{"compound": "Tl3TaO4", "space_group": "P63/m", "method": "r2SCAN+rVV10", "mass density [g/cm3]": 7.65, "decomposition energy (negative if stable) [meV/atom]": 42, "atomization energy per atom [eV atom⁻¹]": 5.14}
{"compound": "LuAgCd2Se4", "space_group": "P3m1", "method": "r2SCAN+rVV10", "mass density [g/cm3]": 6.38, "decomposition energy (negative if stable) [meV/atom]": 35, "atomization energy per atom [eV atom⁻¹]": 3.65}
{"compound": "LiAgSn2Te3", "space_group": "R3m", "method": "r2SCAN+rVV10", "mass density [g/cm3]": 6.14, "decomposition energy (negative if stable) [meV/atom]": 34, "atomization energy per atom [eV atom⁻¹]": 3.15}
{"compound": "CsAlAs2", "space_group": "P4_2/mnm", "method": "r2SCAN+rVV10", "formation energy per atom [eV atom⁻¹]": -0.6}
{"compound": "thallium bismuth disulfide (TlBiS2)", "space_group": "Fd-3m", "method": "r²SCAN", "cell volume per atom [Å³/atom]": 27, "lab value": "TlBiS2 (R-3m): volume = 26.59 Å³/atom (295 K, diffraction)"}
{"compound": "YbNi2P2", "space_group": "I4/mmm", "method": "r²SCAN", "ρ(300 K) [μΩ-cm]": 11}
{"compound": "dimagnesium titanate (Mg2TiO4)", "space_group": "Pnma", "method": "r²SCAN", "formation energy per atom [eV atom⁻¹]": -3.1, "lab value": "Mg2TiO4 (alloy, Fd-3m): formation enthalpy = -3.203 eV/atom (298 K, quoted from thermochemical tables)"}
{"compound": "YbThNi2Sn", "space_group": "Imm2", "method": "r²SCAN", "cell volume per atom [Å³/atom]": 21}
{"compound": "manganic chloride (MnCl3)", "space_group": "Cc", "method": "r2SCAN+rVV10", "conduction-band density of states effective mass [m_e]": 14.99, "minimum directional electron effective mass [m_e]": 7.15, "heaviest principal electron mass [m_e]": 17.1, "energy separation to the next conduction band at the CBM [eV]": 0.05, "hole DOS mass [m_e]": 4.13, "smallest principal effective mass of holes [m_e]": 1.55}
{"compound": "NaAgTe", "space_group": "Pnma", "method": "PBE", "formation energy per atom [eV atom⁻¹]": -0.6}
{"compound": "Mg3InS4", "space_group": "P4/mmm", "method": "r2SCAN+rVV10", "density of states at the Fermi level [per eV per atom]": 0.074}
{"compound": "LiWSbO6", "space_group": "Pbcn", "method": "r2SCAN+D4", "cell volume per atom [Å³/atom]": 11}
{"compound": "ReZn", "space_group": "P-6m2", "method": "isotropic Eliashberg theory in PBEsol", "isotropic Migdal–Eliashberg critical temperature [K]": 3.9}
{"compound": "KInTe2", "space_group": "I4/mcm", "method": "r2SCAN, of the electrons alone, at long wavelengths", "Δn": 0.460, "refractive index n": 2.621}
{"compound": "Li6Ca5In4Br20", "space_group": "P-3", "method": "r2SCAN+rVV10", "calculated direct gap Eg^dir [eV]": 3.57}
{"compound": "SrGeH", "space_group": "Cmcm", "method": "r2SCAN with the coupling to phonons", "linear specific heat coefficient at the r2SCAN level [mJ/(mol K²)]": 2.63}
{"compound": "Tm2UO6", "space_group": "Immm", "system": "temperature: 300", "method": "r²SCAN", "largest principal value of the r2SCAN BTE lattice thermal conductivity tensor at 300 K [W/(m·K)]": 9.54, "isotopically pure average lattice thermal conductivity at 300 K (r2SCAN, BTE) [W/(m·K)]": 9.23, "4-phonon to total scattering rate ratio for heat-carrying modes (phonon BTE, r2SCAN, 300 K) [%]": 5, "phonon mean free path at 50% cumulative lattice thermal conductivity at 300 K (BTE, r2SCAN) [nm]": 30.2}
{"compound": "SrSnS2", "space_group": "R-3m", "method": "r²SCAN", "mass density [g/cm3]": 4.24, "decomposition energy (negative if stable) [meV/atom]": 102, "atomization energy per atom [eV atom⁻¹]": 4.12}
{"compound": "MoRu2Be", "space_group": "Fm-3m", "method": "linear response in PBEsol", "λe-ph": 0.21}
{"compound": "ReSi2CN3", "space_group": "R3m", "method": "r²SCAN", "ε_inf": 7.26}
{"compound": "ScAlBr6", "space_group": "C2", "method": "r²SCAN", "cell volume per atom [Å³/atom]": 30}
{"compound": "HgSbF4", "space_group": "P1", "method": "r²SCAN", "cell volume per atom [Å³/atom]": 19}
{"compound": "dimolybdenum boride (Mo2B)", "space_group": "Cmcm", "method": "PBEsol", "calculated band gap [eV]": 0.0, "lab value": "Mo2B (I4/mcm): band gap = 0 eV (a metal, no gap)"}
{"compound": "Au3Tl2Bi", "space_group": "P-6m2", "method": "PBE", "magnetic moment [Bohr magnetons per atom]": 0.0}
{"compound": "Ca4In3Ge4", "space_group": "C2/m", "method": "r²SCAN", "magnetic moment [Bohr magnetons per atom]": 0.0}
{"compound": "Ba2ZnMoO6", "space_group": "P4/mmm", "method": "HSE06", "mass density [g/cm3]": 6.46, "decomposition energy (negative if stable) [meV/atom]": 153}
{"compound": "Zr2SnO5", "space_group": "P2_1/c", "system": "gap: G0W0, wavelength: 589, thickness: 500", "method": "G0W0 from r2SCAN", "calculated G0W0 band gap to which the spectrum is shifted [eV]": 3.63}
{"compound": "CaZnSi", "space_group": "P6_3/mmc", "method": "PBEsol", "twice the first moment of the Eliashberg function α²F(ω) [meV²]": 76, "Allen–Dynes logarithmic average frequency [meV]": 15.6}
{"compound": "Hf4CN3", "space_group": "Cmmm", "method": "r²SCAN", "minimum plasma energy over polarizations [eV]": 6.53, "total solar absorptance of a smooth, flat surface [%]": 19, "plasmonic quality factor −ε1/ε2 at 800 nm": 5.87, "reflectivity R(λ = 800 nm) [%]": 94, "visible light transmittance of a film 10 nm thick [%]": 70, "reflectance difference between polarizations at 800 nm [points]": 3}
{"compound": "12R-plumbous iodide", "method": "rev-vdW-DF2", "calculated band gap [eV]": 2.1, "lab value": "PbI2 (P-3m1): band gap = 2.6 eV (300 K)"}
{"compound": "magnesium germanium nitride (MgGeN2)", "space_group": "Pmc2_1", "method": "r2SCAN+rVV10", "formation energy per atom [eV atom⁻¹]": -0.8}
{"compound": "CaAuH", "space_group": "P4/nmm", "method": "r²SCAN", "magnetic moment [Bohr magnetons per atom]": 0.0}